## Rb2CdSiSe4 in I-42m
HSE06 results
computed direct gap E_g^dir: 3.37 eV
computed electronic band gap E_g with SOC included: 3.24 eV

## Sb2AsS2 in C2/m, N interstitial
a hydrogen-like model (on r2SCAN+rVV10's band mass) results
remark: a hydrogen-like estimate
acceptor ionisation energy (E_A − E_V): 0.00 eV
deepest defect level measured from the nearest band edge: 0.00 eV

## TlBrCl in Fmm2
r2SCAN+rVV10 results
cell volume per atom: 35 A^3/atom

## PbMg3Ga8Sn4N16 in I-4m2
HSE06 with spin-orbit coupling results
E_g (HSE06+SOC): 0.50 eV
VBM spin splitting (HSE06): 0.000 meV
HSE06 k-linear spin-splitting coefficient at the VBM: 0.01 eV Å
Rashba contribution to the spin texture at the valence band edge (HSE06): 0.00 %
CBM spin splitting (HSE06): 0.000 meV
HSE06 k-linear spin-splitting coefficient at the CBM: 0.02 eV Å

## Ba2ZnP2 in Ibam
r2SCAN+rVV10 results
volumetric mass density: 4.73 g/cm^3
energy relative to competing phases: -46 meV atom⁻¹
E_coh per atom: 3.76 eV/atom

## Sr7Pd4 in C2/m
r²SCAN results
computed E_g: 0.0 eV

## ordered Sc1.5Al0.5N(10-10) in P6_3/mmc
r2SCAN+rVV10 results
specific surface energy: 1.6 J m⁻²

## In2Te in P-3m1
r2SCAN+rVV10 results
rigidity modulus: 18 GPa
Young's modulus: 44 GPa

## HgGa4As4S in Cm
r²SCAN results
cell volume per atom: 23 A^3/atom

## KMgBi in P4/nmm
r²SCAN results
volumetric mass density: 4.48 g/cm^3
energy relative to competing phases: -148 meV atom⁻¹
E_coh per atom: 2.24 eV/atom

## sphalerite ZnTe
r2SCAN+rVV10 results
formation energy: -0.5 eV/atom
experimental value: formation enthalpy -119.2 kJ/mol (experimental value from handbooks)

## FeB(111) in Cmcm
PET-MAD, on structures that it relaxed and DFT didn't results
remark: on (111), next to B and Fe
E_ads(dissociated H2, adjacent fragments, MLIP//MLIP): -0.82 eV

## PbSb2Te4(0001) in R-3m
r2SCAN+rVV10 results
ionization potential (IP): 5.3 eV

## BaTa2Nb2O6(001) in P4/mmm
r²SCAN results
electron work function: 2.0 eV

## YZrCo7(10-17) in R-3m
r²SCAN results
specific surface energy: 2.2 J m⁻²

## Li4Cu3Mn3Sn2O16 in Cm
r²SCAN results
bulk modulus: 155 GPa

## Y2Si3O3N4 in P2_1
DD-RSH-CAM with spin-orbit coupling results
computed E_g: 5.6 eV

## Ca2Ta2O7 in P2_1/c
HSE06 results
computed direct gap E_g^dir: 5.98 eV

## Co7Ni2 in P-31m
r²SCAN results
rigidity modulus: 100 GPa
Young's modulus: 260 GPa

## SmPdSn in Pnma
r²SCAN results
remark: 4f moments left out
net magnetization: 0.0 Bohr magnetons per atom

## LiCoN in Pnma
r²SCAN results
volumetric mass density: 4.39 g/cm^3
energy relative to competing phases: 14 meV atom⁻¹
E_coh per atom: 3.95 eV/atom

## HfMoNi6 in Pmm2
r²SCAN results
computed E_g: 0.0 eV

## Zr4AlN2(110) in Cmcm
PBEsol results
electron work function: 3.1 eV

## wurtzite AlN in P6_3mc
PBEsol results
rigidity modulus: 119 GPa
Young's modulus: 298 GPa
experimental value: shear modulus 131 GPa, Young's modulus 320 GPa (ceramic, 170 W/m/K grade substrate)

## Ba5Si2N6 in P2_12_12_1, neutral missing N atom, N-rich growth conditions
r²SCAN results
formation energy E_f: 2.9 eV

## HfNbGaC(0001) in P-3m1, sites: 2
RPA, on RPBE's structures results
CO adsorption energy E_ads calculated within the random-phase approximation (RPA): -2.36 eV

## CuAlTeSe in I2_12_12_1
HSE06 results
formation energy: -0.6 eV/atom

## Fe2B2O5 in P-1
HSE06 results
computed direct gap E_g^dir: 3.64 eV
volumetric mass density: 3.88 g/cm^3
energy relative to competing phases: 14 meV atom⁻¹
experimental value: band gap 3.6 eV (absorption edge from diffuse reflectance)

## V4Mo2O13 in C2/m
r2SCAN+U results
bulk modulus: 168 GPa

## Ba2Ti6O13 in C2/m
r2SCAN+U results
maximum magnetic moment on an individual atom: 0.48 μ_B
J_s: 0.00 T
energy of the lowest non-ferromagnetic order relative to the ferromagnetic state: -62 meV per magnetic atom

## La2Mg7 in P-3m1
r2SCAN+rVV10 results
volumetric mass density: 3.18 g/cm^3
energy relative to competing phases: 36 meV atom⁻¹
E_coh per atom: 2.45 eV/atom
density of states at the Fermi level: 0.34 per eV per atom

## YMg2Cu9(0001) in P6_3/mmc
r²SCAN results
electron work function: 3.6 eV